DFT results

Calculations on the Co-Cu-Al compound CoCu2Al2 (Imm2) with r²SCAN yield a lattice constant a of 2.776 Å, a lattice constant b of 3.386 Å, a lattice constant c of 13.11 Å, a density of 6.468 g/cm³, a mean distance to the nearest neighbour of 2.454 Å and a mean distance from Cu to its 12 nearest neighbours of 2.600 Å.

With GGA-PBEsol, we obtain for FeCoRuGe (R-3m) (2 + 2 superlattice) a longitudinal speed of sound in a polycrystal of 5.572 km/s, a transverse speed of sound in a polycrystal of 2.466 km/s and an elastic Debye temperature of 359.9 K.

With GGA-PBEsol, we obtain for Ta2MoWN2 (P21/m) (2 + 2 superlattice) a formation energy of -0.88 eV per atom.

With GGA-PBEsol, we obtain for In4SeS (R-3m) (periodic 2/2 multilayer) a density of states within about 0.4 eV of the Fermi level of 0.343 states/eV per atom.

Calculations on the Ba-Au-Al-Ga compound BaAu2AlGa (Pmm2) (periodic 1/1 multilayer) with r²SCAN yield a density of 9.160 g/cm³, a mean distance to the nearest neighbour of 2.820 Å, a lattice constant a of 4.645 Å, a lattice constant b of 4.647 Å, a lattice constant c of 10.55 Å and a mean distance from Ga to its 4 nearest neighbours of 2.667 Å.

Experiment gives BaAgSb (P63/mmc) a = 4.837, c = 9.177 Å (diffraction). Calculations on BaAgSb (barium silver antimonide) (P6_3/mmc) with GGA-PBEsol yield a density of 6.699 g/cm³, a mean distance to the nearest neighbour of 3.042 Å, a lattice constant a of 4.796 Å, a lattice constant c of 9.133 Å and a mean distance from Sb to its 3 nearest neighbours of 2.769 Å.

With DFT-LDA, we obtain for V2FeRu (P4/mmm) (1 + 1 superlattice) a net magnetic moment of 0.33 μB per atom.

With SevenNet-0 (machine-learned potential), we obtain for CdSSe2 (C2/m) a volume of 23.9 Å³ per atom.

With DD-r²SCANH, we obtain for Sc2InAlN4 (scandium indium aluminum nitride) (Pm) a calculated band gap of 3.29 eV.

With GGA-PBEsol, we obtain for the Zr-Ti-Ir-Cu compound Zr2Ti2IrCu (Pmm2) (periodic 2/2 multilayer) a density of states within about 0.4 eV of the Fermi level of 0.840 states/eV per atom.

Calculations on BeCd2SSe2 (Imm2) with r²SCAN yield a formation energy of -0.77 eV per atom.

With PET-OMat-S+D3(BJ) (machine-learned potential), we obtain for Rb6TeSe5 (P31m) a volume of 39.7 Å³ per atom.

Calculations on the Hf-Sc-Au compound HfSc2Au (P4/mmm) with PET-OMat-S (machine-learned potential) yield a bulk modulus of 82 GPa.

With HSE, we obtain for MoTaS3Se (Pmc2_1) a density of states within about 0.4 eV of the Fermi level of 0.280 states/eV per atom.

Calculations on the Y-Co-Bi compound YCoBi2 (P4/nmm) with MACE-MPA-0 (machine-learned potential) yield a shear modulus (Hill average) of 27.34 GPa, a Young's modulus (Hill average) of 72.02 GPa, an elastic constant C11 of 109.9 GPa, an elastic constant C12 of 52.79 GPa, an elastic constant C13 of 34.98 GPa and an elastic constant C33 of 126.3 GPa.

With PBEsol+D3, we obtain for delafossite InAgO2 (remark: doubtful: it includes the strain energy of another functional's geometry) a formation energy of -1.13 eV per atom.